calcite-type MgCO₃ / r²SCAN+rVV10 / compression modulus: 122 GPa [experimental value: bulk modulus = 117 GPa (magnesite, single crystal, high-pressure single-crystal XRD)]
ZnNa₂H₄ (P2₁/m) / r2SCAN / net magnetization: 0.00 μB/atom
NiCrGdB₆ (Imm2) / r2SCAN / volume per atom: 9.2 Å^3/atom
TaTiN₃ (Pnma) / r2SCAN / ΔEf: -1.27 eV/atom
BaZnGe (P63/mmc) / PBE / crystallographic density Dx: 5.41 g/cm^3 / E_hull (compound itself excluded from the hull): -52 meV/atom / E_coh per atom: 2.75 eV/atom / density of states at the Fermi level: 0.22 per eV per atom
SnCs₃Te (P6₃/mmc) / PBE / max. atomic moment: 1.92 Bohr magnetons / magnetic polarization J: 0.00 T / energy change from FM to the most stable non-FM ordering: -31 meV per magnetic atom
FeLiRbTe₂ (I4̄m2) / r2SCAN / ΔEf: -0.81 eV/atom
Ta2V3Si (P63/mmc) / r2SCAN / ΔEf: -0.37 eV/atom
Al₅Mn₁₀Mo₂Ti₃ (C2/m) / r2SCAN / calculated Eg: 0.00 eV
VNiNa₂Cl₆ (R3) / r²SCAN+U / volume per atom: 21.4 Å^3/atom
RuGdSi₂ (P2₁/m) / r2SCAN / calculated Eg: 0.00 eV
In₃HgAu₂Y₃ (P6̄2m) / r2SCAN / compression modulus: 86 GPa
MnO₅Se (C2/c) / r²SCAN+U / maximum altermagnetic splitting ΔE_max: 0.21 eV / average altermagnetic (AM) splitting of opposite-spin bands: 0.045 eV / altermagnetic (AM) stabilisation energy ΔE = min(E_non-AM) − min(EAM): 0.3 meV per magnetic atom
ScFe3Co2 (P6/mmm) / PBE / crystallographic density Dx: 6.81 g/cm^3 / E_coh per atom: 4.91 eV/atom / density of states at the Fermi level: 1.11 per eV per atom
NiCo₂ (Immm) / r2SCAN / ΔEf: 0.02 eV/atom
Cs3W2I9 (R3m) / r²SCAN+rVV10 / max. atomic moment: 1.40 Bohr magnetons / magnetic polarization J: 0.08 T
Th₃CO₄ (R3̄m) / r2SCAN / ΔEf: -3.22 eV/atom
ZrCoF₇ (Cmcm) / r2SCAN / crystallographic density Dx: 3.75 g/cm^3 / E_hull (compound itself excluded from the hull): 51 meV/atom / E_coh per atom: 5.00 eV/atom
Na4NiPd3F12 (R3) / r²SCAN+U / ΔEf: -2.19 eV/atom
BeVB₂ (Cmcm) / r2SCAN / crystallographic density Dx: 4.40 g/cm^3 / E_coh per atom: 5.75 eV/atom / density of states at the Fermi level: 0.40 per eV per atom
BeCeN₂ (Cmcm) / r2SCAN / net magnetization: 0.00 μB/atom
MoSrBa₂O₆ (P2₁/c) / r2SCAN / calculated Eg^dir: 2.72 eV
LaSCl (P2₁/c) / r2SCAN / shear modulus G: 19 GPa / E: 50 GPa
CaTl₄Rb₄O₅ (C2/m) / an optimally tuned hybrid with spin-orbit coupling / calculated Eg: 1.72 eV
WMnPb₂O₆ (Fm3̄m) / r²SCAN+U / crystallographic density Dx: 9.36 g/cm^3 / E_hull (compound itself excluded from the hull): 44 meV/atom
TaTiLaO₆ (P312) / HSE06 / volume per atom: 13.5 Å^3/atom
Rb₂O₂ (P4₂/mnm), start: HSE06 / G0W0 from HSE06 / minimum direct G0W0 band gap (HSE06 starting point): 4.14 eV / minimum direct gap minus fundamental gap (G0W0 on HSE06): 0.00 eV
YLiGe (Pnma), ISPIN = 1 / HSE06 / calculated Eg: 0.00 eV
CeBC₈ (C2/m) / PBE / crystallographic density Dx: 3.62 g/cm^3 / E_hull (compound itself excluded from the hull): 60 meV/atom / E_coh per atom: 7.43 eV/atom / density of states at the Fermi level: 0.48 per eV per atom
Mg₂Ca₃B₁₄ (I4/mmm), ISPIN = 1 / r2SCAN / volume per atom: 11.6 Å^3/atom
BiB₃O₃S₃ (R3), temperature: 300, carriers: electrons, doping: 19 / strained cells' stresses (r²SCAN+rVV10) / longitudinal elastic modulus (AMSET input): 40 GPa
RhSrAsH (P4/nmm) / r2SCAN / ΔEf: -0.87 eV/atom